Simulation summary

PBEsol run on Bi-IV [Cmce], +1% biaxial strain in the (100) plane finished: DOS near EF (about ±0.2 eV) = 0.567 states/eV per atom, average in-plane stress (tensile positive) = 0.667 GPa
PW91 run on CsCl-type InRh [Pm-3m] finished: volume = 16.9 Å^3/atom [experimental value: volume = 16.32 Å³/atom (diffraction)]
PBE run on Ti3VSi4 [Pmmm], +3% biaxial strain in the (010) plane finished: strain-induced change in total energy = 15.60 meV per atom, average in-plane stress (tensile positive) = 4.832 GPa
SevenNet-0+D3(BJ) (machine-learned potential) run on ZrSn2S6 [#12], -2.25% (001) biaxial strain finished: volume = 21.6 Å^3/atom